Calculated properties

Compound & Space group & Case & Method & Remark & top zone-centre optical mode [1/cm] & experiment \\
\hline
CoTe & P6$_{3}$/mmc, No. 194 & - & DFT-PBEsol & without LO-TO splitting & 244 & - \\
Mg$_{4}$RhCu & I422, No. 97 & strained +4.5% in shear between [110] and [001] & DFT-PBEsol & without LO-TO splitting & 298 & - \\
CaSc$_{2}$ZrO$_{6}$ & R3, No. 146 & - & DFT-PBEsol & without LO-TO splitting & 651 & - \\
ordered Mg$_{0.6}$Zn$_{0.2}$Cd$_{0.2}$ & Imm2, No. 44 & - & DFT-HSE06 & without LO-TO splitting & 274 & - \\
AsS$_{2}$ & C2, No. 5 & - & r2SCAN+D3(BJ) & without LO-TO splitting & 496 & - \\
MgAg$_{2}$Cu & I4/mmm, No. 139 & - & DFT-HSE06 & without LO-TO splitting & 250 & - \\
Nb$_{3}$Sb & Pm$\bar{3}$n, No. 223 & external pressure of 8 GPa & PET-OMAD-S (machine-learned potential) & without LO-TO splitting & 257 & Nb3Sb (Pm-3n) at ambient pressure: highest zone-centre phonon = 257 cm⁻¹ (single crystal, 283 K, Raman scattering) \\
Ba$_{2}$Lu$_{2}$O$_{5}$ & P4/mmm, No. 123 & +3% (001) biaxial strain, out-of-plane dimension fixed & r2SCAN+D4 & without LO-TO splitting & 721 & - \\
ZrNb$_{3}$CN$_{3}$ & Amm2, No. 38 & - & PET-OMAD-S (machine-learned potential) & without LO-TO splitting & 706 & - \\
B$_{5}$Al$_{3}$P$_{5}$As$_{3}$ & P3m1, No. 156 & - & PET-OMAD-S (machine-learned potential) & without LO-TO splitting & 720 & - \\
In$_{3}$YSb$_{2}$Se$_{6}$ & Cm, No. 8 & - & MACE-MPA-0 (machine-learned potential) & without LO-TO splitting & 177 & - \\
TaP2 & C2/m & - & DFT-PBEsol & without LO-TO splitting & 450 & - \\
CsInMo2O8 & P-3m1 & - & DFT-PBEsol & without LO-TO splitting & 967 & - \\
RbKSe5 & Cm & - & DFT-r2SCAN & without LO-TO splitting & 263 & - \\
Sr$_{6}$SiO$_{8}$ & Fm$\bar{3}$m, No. 225 & - & rigid-ion Morse (force field) & without LO-TO splitting & 636 & - \\
Na$_{3}$HgF$_{6}$ & R3, No. 146 & external pressure of 4 GPa & PET-MAD-S 1.6 (machine-learned potential) & without LO-TO splitting & 461 & - \\
ScCu4Au & F-43m & on the lattice of ScNi4Au & SevenNet-0 (machine-learned potential) & without LO-TO splitting & 347 & - \\
Zr4PdAu & I422 & on the lattice of Zr4PdCu & DFT-PBEsol & without LO-TO splitting & 279 & - \\
Mg4ZnS2Se3 & Imm2 & - & DFT-PBEsol & without LO-TO splitting & 363 & - \\
NbRuSi & P4/nmm, No. 129 & - & MACE-MPA-0 (machine-learned potential) & without LO-TO splitting & 359 & - \\
chalcopyrite CuGaS$_{2}$ & I$\bar{4}$2d, No. 122 & -1% uniaxial deformation along [110] & HISS+SOC & without LO-TO splitting & 383 & unstrained CuGaS2 (chalcopyrite, I-42d): highest zone-centre phonon = 372 cm⁻¹ (Raman spectroscopy) \\
Ca$_{3}$NbSn$_{2}$O$_{9}$ & P$\bar{3}$m1, No. 164 & - & MACE-MPA-0 (machine-learned potential) & without LO-TO splitting & 718 & - \\
HfTiWPd & P4mm, No. 99 & - & DFT-PBEsol & without LO-TO splitting & 276 & - \\
cyclohexasulfur (S) & - & external pressure of 0.5 GPa & r2SCAN+D3(BJ) & without LO-TO splitting & 473 & S (R-3) at ambient pressure: highest zone-centre phonon = 471 cm⁻¹ (183 K, Raman) \\